Simulation summary

PET-OMAD-S (machine-learned potential) predicts that B2 AlRh (at 3 gigapascals) has a cell volume per atom of 12.9 Å^3/atom.

revPBE predicts that LuRbAsI [R3m, no. 160] (at 4 gigapascals) has a me* of 0.74 mₑ.

rVV10 predicts that PbGeSe2 [P4mm, no. 99] has a ΔEf of -0.22 eV atom⁻¹.

GGA-PBE predicts that NiCoFeSi6 [Imm2, no. 44] has a N(E) within ~0.2 eV of EF of 0.394 states/eV per atom.

MACE-MPA-0 (machine-learned potential) predicts that NbMoN2 [P-3m1] has an arithmetic mean of the Voigt and Reuss shear moduli of 176.3 GPa, a Young's modulus (Voigt–Reuss–Hill average) of 458.8 GPa, a c11 of 599.0 GPa, a c12 of 274.8 GPa, a c13 of 221.7 GPa and a c33 of 848.3 GPa.

GGA-PBEsol predicts that Al2GaInP4 [P3m1, no. 156] (under biaxial strain of -1.5% in the (0001) plane) has a cell length a of 3.863 Å, a c-axis length of 13.03 Å, a ρ_calc of 3.573 g cm⁻³, a mean NN distance of 2.374 Å, a shortest bond length from Al to its first coordination sphere of 2.354 Å and a maximum first-shell bond length around aluminum of 2.372 Å.

rev-vdW-DF2 gives Zr3N4 [I-43d, no. 220] (remark: doubtful: it includes the strain energy of another functional's geometry) a ΔEf of -1.57 eV atom⁻¹.

HSE predicts that Li6CdO4 [P42/nmc] has a computed band-gap energy of 4.29 eV.

GGA-PBE predicts that Ca3NAs [Pm-3m, no. 221] (constrained to the Ca3NP lattice) (remark: without LO-TO splitting) has a highest phonon wavenumber at q = 0 (without LO–TO splitting) of 368 cm-1.

MS2 gives TiMoN2 [C2, no. 5] (remark: doubtful: it includes the strain energy of another functional's geometry) a ΔEf of -1.03 eV atom⁻¹.

GGA-PBE gives antiperovskite InSc3N a N(E) within ~0.2 eV of EF of 0.491 states/eV per atom.

r2SCAN+rVV10 gives YbMn2Sb2 [P-3m1] (-3% biaxial strain in the (0001) plane) (remark: 4f levels left out; 4f moments left out) a maximum site-projected spin moment of 4.146 μ_B, a strain energy per atom of 14.97 meV per atom and a mean in-plane stress (negative in compression) of -3.205 GPa. As measured, unstrained YbMn2Sb2 (trigonal CaAl2Si2-type, P-3m1) has an ordered moment of 3.6 μB (for Mn, neutron diffraction).